| Compound | Space group | System | measured | Functional | Remark | Elastic stiffness constant C33 [GPa] | Elastic stiffness constant C44 [GPa] | Elastic stiffness constant C66 [GPa] |
|---|---|---|---|---|---|---|---|---|
| Ca3Fe2Si3O12 | Ia-3d | - | C44 = 85 GPa (andradite, garnet, single crystal, 298 K, 96 mol% andradite) | vdW-DF3-opt2 | - | 263 | 75.7 | 75.7 |
| 1T-titanium diselenide | - | - | C33 = 39 GPa, C44 = 14.3 GPa, C66 = 39 GPa (trigonal, single crystal, inelastic neutron scattering) | revPBE+D3 | - | 87.4 | 31.6 | 49.5 |
| titanium tin carbide MAX phase | P6₃/mmc | - | - | optB86b-vdW | - | 273 | 102 | 93.0 |
| scheelite YLF | - | - | C33 = 156 GPa (single crystal), C44 = 40.9 GPa (single crystal), C66 = 17.7 GPa (single crystal) | PBE | - | 150 | 36.6 | 24.1 |
| 211 MAX phase vanadium aluminum carbide | - | - | - | optB88-vdW | - | 318 | 146 | 129 |
| perovskite potassium nickel trifluoride | - | - | - | B3LYP | - | 145 | 36.9 | 36.9 |
| dimorphite (tetraarsenic trisulfide) | - | - | - | BEEF-vdW | - | 5.8 | 2.6 | 2.7 |
| KPb2Cl5 | P21/c | - | - | vdW-DF-cx | it relaxed far from the starting structure | 38.1 | 12.9 | 16.5 |
| CrOCl (chromium(III) oxychloride) | Pmmn | - | - | vdW-DF3-opt2 | - | 33.3 | 14.0 | 44.0 |
| bcc tungsten | - | - | C44 = 160 GPa (bcc) | optB86b-vdW | - | 536 | 147 | 147 |
| BeAl2O4 | Pnma | - | - | r2SCAN0 | - | 563 | 158 | 158 |
| Be₄Si₂O₇(OH)₂ | Cmc2₁ | - | - | r2SCAN | - | 240 | 95.8 | 64.8 |
| LiH (lithium hydride) | Fm3̄m | - | C44 = 45.9 GPa (single crystal, 298 K, 7Li isotope, adiabatic) | MS2 | - | 91.1 | 53.1 | 53.1 |
| zirconium tin carbide MAX phase | P6₃/mmc | - | - | r2SCAN+D4 | - | 251 | 97.7 | 87.4 |
| cubic cobalt(II,III) oxide | - | - | - | r2SCAN+U | - | 302 | 114 | 114 |
| fcc rhodium | - | - | C44 = 184 GPa (single crystal) | LDA | - | 500 | 220 | 220 |
| CaTi2O4-type magnesium chromite | - | - | - | PBE+U | - | 338 | 118 | 91.9 |
| Ta₄AlC₃ | P6₃/mmc | - | - | MS2 | - | 396 | 188 | 155 |
| post-perovskite calcium iridate | - | - | - | PBEsol | - | 357 | 63.3 | 70.5 |
| CsCl-type TlBr | Pm-3m | - | C44 = 7.57 GPa (cubic, single crystal, 298 K) | revPBE | - | 30.1 | 2.3 | 2.3 |
| Cu3SbSe4 | I-42m | - | - | HSEsol | - | 92.0 | 39.4 | 40.1 |
| forsterite (magnesium orthosilicate) | Pnma | - | - | PBE | - | 298 | 73.0 | 59.1 |
| rock-salt magnesium sulfide | Fm3̄m | - | - | optB86b-vdW | - | 151 | 55.8 | 55.8 |
| Pb₅Ge₃O₁₁ (lead germanate) | P3 | - | C33 = 93 GPa (298 K, ultrasonic pulse superposition), C44 = 22.4 GPa (298 K, ultrasonic pulse superposition), C66 = 21.3 GPa (298 K, ultrasonic pulse superposition) | optB88-vdW | - | 91.6 | 19.9 | 21.2 |
| rutile tin dioxide | - | - | C33 = 449.6 GPa (single crystal), C44 = 103.1 GPa (cassiterite (rutile structure), 298 K), C66 = 207.4 GPa (cassiterite (rutile structure), 298 K) | LDA | - | 430 | 94.4 | 205 |
| Cr3C2 | Pnma | - | - | OFR2 | - | 548 | 232 | 242 |
| NaCaB5O6(OH)6·5H2O | P-1 | - | - | vdW-DF-cx | - | 64.9 | 19.1 | 14.2 |
| NaBrO₃ (sodium bromate) | P2₁3 | - | C44 = 15 GPa (cubic, single crystal, 298 K) | vdW-DF3-opt2 | - | 64.4 | 17.4 | 17.4 |
| rock-salt SmTe | Fm-3m | 4f electrons in the valence | - | PBEsol | - | 120 | 14.4 | 14.4 |
| cubic Laves phase NbCr₂ | - | - | - | revTPSS | - | 324 | 75.4 | 75.4 |
| zircon-type bismuth vanadate | - | - | - | vdW-DF-cx | - | 276 | 35.8 | 8.8 |
| Be₂C (beryllium carbide) | Fm3̄m | - | - | r2SCANh | - | 616 | 216 | 216 |